Ge1 Hf2 I4 N2 (Amm2, #38) was studied in HSE06, where its computed direct band gap equals 2.59 eV.
Within HSE06, Cd1 O3 Si1 (R-3, #148) is found to have a computed direct band gap of 4.33 eV, a density ρ of 6.07 g/cm3 and a formation energy with respect to competing phases of 164 meV per atom. As measured, Cd1 O3 Si1 (P21/c) has a band gap of 5.1 eV (powder, 10 K, synchrotron UV-VUV luminescence excitation edge). As measured, Cd1 O3 Si1 (phase not stated) has a density of 4.928 g/cm³.